First-principles data

Q: What does PBEsol give for rhombohedral BiAlSe3 in R3c, No. 161?
A: The formation energy from the elements is -0.52 eV/atom.

Q: What does PBE+U give for Co4VGeO8 in P1?
A: The a is 5.935 angstrom, the unit-cell parameter b is 5.940 angstrom and the unit cell dimension c is 5.974 angstrom.

Task: estimate the rev-vdW-DF2 result for BN in P-6m2 (-1.6% biaxial strain in the (0001) plane).
Answer: wavenumber of the lowest-lying optical phonon at the Brillouin zone centre (negative if imaginary) 48.21 cm⁻¹

Q: What does PBEsol give for YSc2AlN4 in Cm?
A: The volume per atom is 11.3 Å^3/atom.

Task: estimate the r2SCAN result for hexagonal nickel antimonide ((0001) biaxial strain, ε = +2%).
Answer: a 4.004 angstrom, unit cell dimension c 5.043 angstrom, ρ 8.557 g/cm^3, nearest-neighbor distance averaged over all atoms 2.578 angstrom, shortest bond length from Ni to its first coordination sphere 2.522 angstrom and largest Ni–ligand distance in the first coordination shell 2.633 angstrom
Measurements on unstrained NiSb (breithauptite, NiAs type, P63/mmc) find a = 3.938 Å (X-ray diffraction). Measurements on unstrained NiSb (hexagonal, P63/mmc) find a density of 8.23 g/cm³.

Task: estimate the PBEsol result for orthorhombic SnPbO3 in Amm2, No. 38 ((001) biaxial strain, ε = -1.2%).
Answer: volume per atom 13.6 Å^3/atom
Experiment gives unstrained SnPbO3 (Fd-3m) a volume of 15.39 Å³/atom (diffraction).

Q: What does Stillinger-Weber (force field) give for orthorhombic Hg2ZnTe3 in Imm2, No. 44 (+2% axial strain in the [010] direction)?
A: The strain energy is 1.763 meV atom⁻¹ and the uniaxial tensile stress (negative in compression) is 0.910 GPa.

Q: What does WC give for trigonal ordered Cd0.5Zn0.5S0.5Se0.5 in P3m1, No. 156 (+1.2% axial strain in the [0001] direction)?
A: The calculated bandgap is 0.50 eV.
As measured, Cd0.5Zn0.5S0.5Se0.5 (wurtzite, P63mc) has a band gap of 2.45 eV (film, 300 K, optical transmission).

Task: estimate the r2SCAN result for monoclinic Sc2CoIrO6 in C2/m, No. 12.
Answer: calculated bandgap 0.89 eV

Task: estimate the SevenNet-l3i5 (machine-learned potential) result for tetragonal Ba2TiPbO6 in P4/mmm, No. 123.
Answer: formation energy from the elements -2.36 eV/atom

Q: What does PBE give for rock-salt InAs in Fm-3m?
A: The mean density of states in a window of roughly ±0.2 eV centred on EF is 0.611 states/eV per atom and the average band velocity magnitude at EF is 7.960 10⁵ m/s.

Q: What does LDA+U give for orthorhombic Ba3ZrSn2O9 in Cmmm, No. 65?
A: The electron effective mass m* is 0.31 m0.

Task: estimate the PBE result for SiSn in Fm-3m (-1.5% biaxial strain in the (001) plane).
Answer: mean density of states in a window of roughly ±0.2 eV centred on EF 0.525 states/eV per atom, average band velocity magnitude at EF 12.66 10⁵ m/s and ⟨σ∥⟩ (tension positive) -3.133 GPa

Task: estimate the PBEsol result for trigonal Sc2GaN3 in P-3m1, No. 164 (remark: without LO-TO splitting).
Answer: top zone-centre optical mode 647 cm⁻¹

Task: estimate the PBE+D3(BJ) result for monoclinic ordered Hf0.75Zr0.25Se2 in C2/m, No. 12 ((100) biaxial strain, ε = -2%).
Answer: strain energy 8.540 meV atom⁻¹ and ⟨σ∥⟩ (tension positive) -2.715 GPa

Q: What does AM05 give for trigonal Al5GaN6 in P3m1, No. 156 (remark: doubtful: it includes the strain energy of another functional's geometry)?
A: The formation energy from the elements is -1.38 eV/atom.

Task: estimate the PBEsol result for hexagonal copper germanide (Cu3Ge) in P-6m2, No. 187 ((0001) biaxial strain, ε = +1.5%) (remark: doubtful).
Answer: strain energy 3.648 meV atom⁻¹

Task: estimate the r2SCAN result for Cd6Se3TeS2 in P2.
Answer: mean distance d_avg of the 4 nearest atoms from the Cd site 2.686 angstrom

Q: What does r2SCAN give for orthorhombic Cd3SeTe2 in C222, No. 21?
A: The a is 4.527 angstrom, the unit-cell parameter b is 7.612 angstrom, the unit cell dimension c is 10.27 angstrom, the ρ is 6.303 g/cm^3 and the nearest-neighbor distance averaged over all atoms is 2.787 angstrom.

Task: estimate the GFN1-xTB (tight binding) result for InGa4P3As2 in R3m (+3% uniaxial strain along [0001], other dimensions held).
Answer: strain energy 8.055 meV atom⁻¹ and uniaxial tensile stress (negative in compression) 3.573 GPa

Q: What does PBEsol give for trigonal MgZn2O3 in P3m1, No. 156?
A: The electron effective mass m* is 0.20 m0.

Task: estimate the HSE06@PBE result for rhombohedral Ba2PCl in R-3m, No. 166 (-0.8% axial strain in the [11-20] direction).
Answer: calculated bandgap 1.78 eV

Task: estimate the PBE result for monoclinic ordered Mg0.5Zn0.5SiO3 in Cm, No. 8 ((100) biaxial strain, ε = +1%).
Answer: calculated lowest direct band-gap energy E_dir 3.529 eV

Task: estimate the PBE+U result for Sr2CaCr2O6 in I4/mmm.
Answer: volume per atom 13.6 Å^3/atom

Task: estimate the LDA result for a sheet of ZrTe5.
Answer: calculated bandgap 0.00 eV

Task: estimate the PBE result for hcp Y in P63/mmc (+2.4% biaxial strain in the (0001) plane).
Answer: volume per atom 34.1 Å^3/atom
In the lab, unstrained Y (P63/mmc) shows a volume of 33.18 Å³/atom (diffraction).

Task: estimate the PBEsol result for orthorhombic ordered HgTe0.5S0.5 in Ima2, No. 46.
Answer: volume per atom 24.5 Å^3/atom

Task: estimate the PET-OMat-S (machine-learned potential) result for cubic HfZrPtAl in F-43m, No. 216.
Answer: volume per atom 18.4 Å^3/atom

Q: What does r2SCAN0 give for 1T-hafnium diselenide in P-3m1, No. 164 ((0001) biaxial strain, ε = +0.75%)?
A: The calculated lowest direct band-gap energy E_dir is 2.983 eV.
As measured, unstrained HfSe2 (1T, P-3m1) has a smallest direct gap of 2.02 eV (reflectivity).

Q: What does SevenNet-0 (machine-learned potential) give for V7WCN5 in Amm2 (+1.8% shear strain between [100] and [010])?
A: The strain energy is 1.163 meV atom⁻¹ and the tangential stress is 2.084 GPa.

Task: estimate the revPBE+D3(BJ) result for tetragonal silicon disulfide ((001) biaxial strain, ε = +0.8%) (remark: doubtful: it relaxed to a cell whose proportions differ from the given one's by over 8%).
Answer: calculated lowest direct band-gap energy E_dir 2.821 eV

Q: What does SCAN give for orthorhombic zinc monoantimonide in Pbca, No. 61 (external pressure of 8 GPa)?
A: The calculated bandgap is 0.00 eV.
In the lab, ZnSb (Pbca) at ambient pressure shows a band gap of 0.56 eV (298 K, from conductivity slope or optical absorption edge, not stated which).